Computed values

crystal, symmetry, case, lab value, method, remark, result
Cs4NaLi3Si2O8, P1, -, -, DFT (PBE), -, ρ_calc 4.000 g/cm³; mean NN distance 2.024 Å; length of lattice vector a 5.556 Å; b lattice parameter 6.057 Å; length of lattice vector c 9.679 Å; average distance from Li to its 4 nearest neighbors 2.056 Å
Ni3Cu2Al5, P4/mmm, -, -, PET-OMat-S (machine-learned potential), -, Voigt–Reuss–Hill shear modulus 60.00 GPa; isotropic Young's modulus in the Voigt–Reuss–Hill (VRH) scheme 157.6 GPa; C11 177.8 GPa; C12 125.4 GPa; C13 122.2 GPa; C33 170.7 GPa
willemite-II Si3N4, I-43d, "Ge substituting for N, 1 in 16", -, PBE+D3, -, total magnetic moment per cell 1 μ_B; largest on-site spin moment 0.288 μ_B
(010)-oriented SrSO3 surface, P21/m, 7.9-Å-thick slab, -, vdW-DF2, -, specific surface energy 0.79 J m-2
Al2PAs, R3m, "neutral P interstitial, under +1.2% of biaxial strain in the (0001) plane ({111} on the underlying cubic axes), 28-atom cell", -, DFT (PBE), -, total magnetic moment per cell 1 μ_B; largest on-site spin moment 0.129 μ_B
(101)-oriented L10 NiCu surface, -, 8.0-Å-thick slab, -, MEAM (force field), -, specific surface energy 1.33 J m-2
(001)-oriented Ni3Cd2Sn2 surface, C2/m, 14.7-Å-thick slab, -, DFT (PBE), -, specific surface energy 0.80 J m-2
YFe2Si2, I4/mmm, "Pt atom occupying a Fe lattice site, 1 out of 10", -, DFT (PBEsol), -, DOS near EF (about ±0.4 eV) 0.730 states/eV per atom
(001)-oriented θ-CuGa2 surface, -, 5.8-Å-thick slab, -, DFT (PBEsol), -, mean NN distance 2.616 Å; height difference between the highest and lowest nuclei in the film 3.417 Å; min. internuclear distance 2.616 Å
CdI2-type SnSe2, -, "two-dimensional (2D) nanosheet, 2L", "bulk SnSe2 (CdI2 type, P-3m1): smallest direct gap 1.62 eV (single crystal, 300 K, forbidden direct transitions, optical absorption edge)", HSEsol, -, calculated direct band gap 1.562 eV
wurtzite InSb, P63mc, "(11-20) surface, 9.4 Å film", -, DFT-LDA, doubtful: it includes the strain energy of another functional's geometry, specific surface energy 0.47 J m-2
ordered Mg0.5Zn0.5O, -, "(11-20)-oriented slab, ≈8-Å-thick layer, film plane {110} in the underlying cubic frame, outermost Zn exchanged for Cu", -, PBE+D3(BJ), -, largest on-site spin moment 0.666 μ_B
K5Ba2Sb3, -, "(100) film, about 9 Å thick (on the ordered crystal's own axes), with Rb for the outermost K", -, DFT (PBEsol), -, DOS near EF (about ±0.2 eV) 0.248 states/eV per atom
(100)-oriented Ti3Nb surface, I4/mmm, 5.9-Å-thick slab, -, DFT (PBEsol), -, DOS near EF (about ±0.2 eV) 1.679 states/eV per atom
Mg3LiAu2, P-3m1, -, -, DFT (r2SCAN), -, DOS near EF (about ±0.4 eV) 0.265 states/eV per atom
VCrBr3Cl3, -, two-dimensional (2D) nanosheet, -, MS2, doubtful, ionization potential 6.56 eV
antifluorite Na2Se, Fm-3m, "(110) surface, 14.5 Å film", -, HSE06@PBE, -, calculated direct band gap 2.933 eV
(0001)-oriented hcp Rh surface, -, 13.2-Å-thick slab, -, DFT (PBE), -, specific surface energy 1.96 J m-2
SrCaSi, Pnma, "(100) surface, 8.1 Å film", -, DFT (PBE), -, specific surface energy 0.64 J m-2
Cs5Sr2BiSb2, I4mm, -, -, PET-OMAD-S (machine-learned potential), -, V/N 47.3 Å^3/atom
Pb2STe, R-3m, -, -, DFT (r2SCAN), -, calculated energy band gap 0.75 eV
WSSe, Cm, "two-dimensional (2D) nanosheet, 1 layer thick", -, HSE06@PBE, -, conduction band minimum below the vacuum level 3.29 eV
(10-10)-oriented ordered Sc0.5Al0.5N surface, R-3m, 4.3-Å-thick slab, -, DFT-LDA, -, mean NN distance 1.919 Å; height difference between the highest and lowest nuclei in the film 3.900 Å; min. internuclear distance 1.765 Å
MgSiO3, C2/m, "(100) surface, 20.7 Å film", -, DFT (PBEsol), -, specific surface energy 1.13 J m-2
(10-10)-oriented hcp Pt surface, P63/mmc, 12.0-Å-thick slab, Pt (Fm-3m): mean surface energy 2.28 J/m² (at the melting point), DFT-LDA, doubtful: it includes the strain energy of another functional's geometry, specific surface energy 1.58 J m-2
SiCO4, C2221, "B atom occupying a C lattice site, 1 out of 4", -, DFT (PBEsol), -, total magnetic moment per cell 0.968 μ_B; largest on-site spin moment 0.106 μ_B
YScInN3, P3m1, -, -, optB88-vdW, -, calculated width of the largest electronic gap close to EF 1.203 eV; calculated electronic gap between occupied and empty levels 1.203 eV
(11-20)-oriented Hf2Ti2CN3 surface, R-3m, 6.3-Å-thick slab, -, optB88-vdW, -, DOS near EF (about ±0.2 eV) 0.494 states/eV per atom
ScIn2Al3S3Te6, -, two-dimensional (2D) nanosheet, -, DFT (PBE), -, mean NN distance 2.705 Å; z_max − z_min of the atomic positions 6.767 Å; length of lattice vector a 6.742 Å; average distance from In to its 6 nearest neighbors 2.987 Å; average distance from Sc to its 6 nearest neighbors 2.900 Å
(001)-oriented rutile MgF2 surface, P42/mnm, 6.2-Å-thick slab, -, DFT-LDA, -, specific surface energy 1.28 J m-2
calcite-type VBO3, -, -, volume 8.64 Å³/atom (diffraction), SevenNet-0 (machine-learned potential), -, V/N 9.4 Å^3/atom
InGaAl2N4, Cm, "neutral Ga on the In site (site 1 of 2), 32-atom supercell, referenced to the pure elements", -, SevenNet-0 (machine-learned potential), -, formation enthalpy -1.43 eV